First-principles data

[HSE06] GaRhSe3 (P21/m): computed E_g^dir = 1.60 eV, computed band gap including spin-orbit coupling = 1.40 eV
[HSE06] C16H14N2O4Pb (C2/c, #15): computed E_g^dir = 3.30 eV, computed band gap including spin-orbit coupling = 3.21 eV, computed minimum vertical band gap in the presence of SOC = 3.26 eV
[HSE06] Bi2Sb2Te3Se3 (R3m): computed E_g^dir = 0.54 eV, computed band gap including spin-orbit coupling = 0.06 eV, computed minimum vertical band gap in the presence of SOC = 0.06 eV
[r2SCAN] RbGaSe2O8 (C2/m, #12): computed E_g^dir = 3.87 eV
[HSE06] MnSbSe2Cl (C2/m, #12): computed E_g^dir = 2.18 eV, computed band gap including spin-orbit coupling = 1.96 eV
[HSE06] InW4Se8 (F-43m): computed E_g^dir = 0.99 eV
[HSE06] TlFe(SO4)2 (R-3): computed E_g^dir = 3.21 eV, computed band gap including spin-orbit coupling = 3.20 eV
[HSE06] Cs5TaO4Cl2 (Amm2): computed E_g^dir = 5.34 eV, computed band gap including spin-orbit coupling = 5.33 eV, computed minimum vertical band gap in the presence of SOC = 5.33 eV
[HSE06] ordered Sn0.25Ge0.75S (Pm, #6): computed E_g^dir = 1.78 eV, computed band gap including spin-orbit coupling = 1.47 eV, computed minimum vertical band gap in the presence of SOC = 1.77 eV; vs observed: Sn0.25Ge0.75S (Pnma): smallest direct gap 1.43 eV (nanostructure, diffuse reflectance), band gap 1.4 eV (nanostructure, diffuse reflectance)
[HSE06] Cs3B12H12I (R-3m, #166): computed E_g^dir = 5.69 eV, computed band gap including spin-orbit coupling = 5.41 eV, computed minimum vertical band gap in the presence of SOC = 5.41 eV
[HSE06] ZnLa2O4 (Pnma, #62): computed E_g^dir = 4.39 eV, computed band gap including spin-orbit coupling = 4.35 eV
[HSE06] Mn2PbKBr8 (P-3, #147): computed E_g^dir = 0.29 eV
[HSE06] HfKRbO3 (C2/c, #15): computed E_g^dir = 4.87 eV, computed band gap including spin-orbit coupling = 4.85 eV, computed minimum vertical band gap in the presence of SOC = 4.85 eV
[HSE06] MgCa2Br6 (C2/m, #12): computed E_g^dir = 5.39 eV, computed band gap including spin-orbit coupling = 5.27 eV, computed minimum vertical band gap in the presence of SOC = 5.27 eV
[HSE06] FeSrO2Br (C2/m, #12): computed E_g^dir = 3.64 eV
[HSE06] WTlCs2Cl6 (Fm-3m, #225): computed E_g^dir = 3.24 eV